{"formula": "ordered Sn0.5Ge0.5Se", "sg": "Pmc2_1", "xc": "LDA", "calculated energy band gap [eV]": 0.53}
{"formula": "Hg1 Mg2", "sg": "Pnma", "xc": "PBEsol", "a-axis lattice constant [Å]": 6.079, "length of lattice vector b [Å]": 4.647, "lattice constant c [Å]": 8.783, "experiment": "a = 6.219, b = 4.617, c = 8.799 Å (diffraction, on the paper's own axes)"}
{"formula": "ZrO2 (zirconia)", "case": "(010) surface slab, about 8 Å thick, with Sn for the outermost Zr", "xc": "revPBE", "E_vac − E_CBM [eV]": 3.99}
{"formula": "Sc9B3InSn2", "sg": "P-3m1", "xc": "SevenNet-0 (machine-learned potential)", "compression modulus [GPa]": 78}
{"formula": "Pt1 Si1 Zr1", "sg": "Pnma", "case": "(0 1 0) surface plane, 7.8 Å film", "xc": "PBE", "mean nearest-neighbour distance [Å]": 2.537, "distance between the top and bottom atomic planes of the slab [Å]": 6.236, "shortest interatomic distance [Å]": 2.379}
{"formula": "1T-tin diselenide", "sg": "P-3m1", "case": "neutral Se self-interstitial, 27-atom cell, Sn-rich", "xc": "PBE+D3(BJ)", "energy of formation [eV]": 2.32}
{"formula": "monoclinic HfO2", "sg": "P21/c", "case": "(010) surface, 10.4 Å film", "xc": "HSE06@PBE", "E_vac − E_VBM [eV]": 4.84}
{"formula": "Co1 Ru1 Si2", "sg": "P4/mmm", "xc": "PBEsol", "minimum optical phonon frequency ω_min at the Γ point (imaginary modes negative) [cm⁻¹]": 132.7}
{"formula": "P1 S3 Sn1", "sg": "R-3", "case": "substitutional Ga impurity at the Sn site, 1 in 6", "xc": "r²SCAN+rVV10", "total magnetization of the cell [μB]": 1, "largest atomic spin magnetic moment [μB]": 0.302}
{"formula": "Co1 Ni3", "sg": "P6_3/mmc", "case": "(0001) surface plane, 6.0 Å film", "xc": "LDA", "remark": "doubtful: it includes the strain energy of another functional's geometry", "surface energy [J m⁻²]": 2.50}
{"formula": "Pb1 Si5 Sn2", "sg": "Cm", "case": "substitutional Bi impurity at the Pb site, 1 in 4", "xc": "PBE", "a-axis lattice constant [Å]": 8.314, "length of lattice vector b [Å]": 8.416, "lattice constant c [Å]": 6.025, "mean dopant-site bond length (CN = 4) [Å]": 2.767, "relative change in volume per atom [%]": 0.178}
{"formula": "O3-type NaCrS2", "sg": "R-3m", "xc": "BLYP", "calculated energy band gap [eV]": 1.18}
{"formula": "Al6 As5 Ga1 Sb2", "sg": "Cm", "xc": "PBEsol", "calculated gap between the highest occupied and lowest unoccupied levels [eV]": 0.180}
{"formula": "B1 lanthanum arsenide", "case": "substitutional Zr impurity at the La site, 1 in 27", "xc": "revPBE", "density of states within about 0.4 eV of the Fermi energy [states/eV per atom]": 0.152}
{"formula": "C1 Ge4 Sn1", "sg": "P3m1", "case": "substitutional In impurity at the Sn site, 1 in 4", "xc": "PBEsol", "substitution energy [eV]": -0.07}
{"formula": "Cu3 In1 O2", "sg": "R-3m", "xc": "MACE-MPA-0 (machine-learned potential)", "V/N [Å3/atom]": 16.0}